hybrid DFT (HSE06) predicts that Be4Si2O7Cl2 in Cmc21 has a calculated energy band gap of 6.90 eV.
r²SCAN+U gives RbMnCrF6 in F-43m a magnetization M of 0.89 Bohr magnetons per atom.
DFT (r2SCAN) predicts that LiNdPb6 in P4/mmm has an E_form of -0.31 eV per atom.
DFT (r2SCAN) predicts that Mn2AlReO6 in P21/c has an average volume per atom of 9.9 Å3/atom.
PBEsol+U+V (U and V by linear response) predicts that Mn2AgAsSe in Cm (element: Mn) has an E_g (PBEsol+U+V) of 0.63 eV.
DFT (r2SCAN) gives BaSrPtH6 in Pbam an average volume per atom of 13.2 Å3/atom.
DFT-PBE predicts that Ce2CrN3 in Immm has an E_form of -1.26 eV per atom.
hybrid DFT (HSE06) predicts that Pd2I2BrCl in P1 has a calculated energy band gap of 1.35 eV.
r²SCAN+rVV10 gives LiHCO3·H2O in Pc a calculated energy band gap of 6.55 eV.
DFT-PBEsol gives RbCuBr3 in Pm-3m an E_form of -0.89 eV per atom.
DFT-PBE predicts that Zr2ZnGa7 in P4mm (spin polarization neglected) has an incompressibility of 85 GPa.
DFT (r2SCAN) predicts that CeRhAs in I41md has a magnetization M of 0.02 Bohr magnetons per atom.
DFT (r2SCAN) predicts that Nb2Ni3Be12Ga2 in R-3m has an E_form of -0.28 eV per atom.
DFT (r2SCAN) gives Ca5Ti2N6 in Cm an average volume per atom of 15.7 Å3/atom.
DFT-PBE predicts that Pr2SnS5 in Pbam has an average volume per atom of 22.6 Å3/atom. Measurements on it find a volume of 21.63 Å³/atom (293 K, diffraction).
DFT (r2SCAN) gives TaCoIr6 in Fm-3m an E_form of -0.30 eV per atom.
r²SCAN+U gives Cu4VSeCl6 in F-43m a magnetization M of 0.08 Bohr magnetons per atom.
hybrid DFT (HSE06) gives RbFePdF6 in F-43m an E_form of -2.33 eV per atom.
r²SCAN+rVV10 predicts that KB3O5 in P-421m has an E_form of -2.58 eV per atom. Experiment gives K2B6O10 (phase not stated) a formation enthalpy of -1107.4 kcal/mol, or -2.6679 eV/atom (polycrystal, 298 K, solution calorimetry).
DFT-PBE predicts that Cs2TlIn2 in I4/mmm has a density of 5.44 g cm⁻³, an energy above the convex hull of competing phases of 0 meV atom⁻¹, an atomisation energy per atom of 1.78 eV per atom and a density of states at the Fermi level of 0.08 per eV per atom.
DFT (r2SCAN) predicts that Fe2NiIrPt in Cm has an E_form of -0.12 eV per atom.
DFT (r2SCAN) gives Mn2CoGe2 in Amm2 a density of 7.24 g cm⁻³, an atomisation energy per atom of 3.94 eV per atom and a density of states at the Fermi level of 0.458 per eV per atom.
r²SCAN+rVV10 predicts that Nb2AsTe2 in R-3m has a magnetization M of 0.00 Bohr magnetons per atom.
DFT-PBE gives Sr2TeO5 in C2/m an E_form of -2.07 eV per atom.
r²SCAN+rVV10 gives Ba2ZrO4 in P4/mmm a magnetization M of 0.00 Bohr magnetons per atom.
DFT (r2SCAN) gives NaInTe2 in I4/mcm an E_form of -0.75 eV per atom.
DFT (r2SCAN) gives IrBi2 in Pnnm an incompressibility of 101 GPa.
hybrid DFT (HSE06) gives Rb2PtSe5 in P21/m a calculated smallest direct gap of 1.32 eV.
DFT (r2SCAN) predicts that K2BeTiO4 in C2221 has a magnetization M of 0.00 Bohr magnetons per atom.
DFT (r2SCAN) predicts that RbMgSeBr in Pca21 has a magnetization M of 0.00 Bohr magnetons per atom.
DFT-PBE predicts that UIrGe3 in I4mm has a maximum local moment m_max of 2.40 μ_B, a magnetization of 0.00 T, a magnitude of the spin polarisation P at the Fermi energy of 0.0 % and an energy advantage of parallel spin alignment over the best alternative arrangement of -18 meV per magnetic atom.
r²SCAN+rVV10 predicts that Co2TeSe in P-6m2 (remark: the magnetic order is undecided) has a maximum local moment m_max of 1.63 μ_B, a magnetization of 0.00 T, a magnitude of the spin polarisation P at the Fermi energy of 0.0 % and an energy advantage of parallel spin alignment over the best alternative arrangement of 0.0 meV per magnetic atom.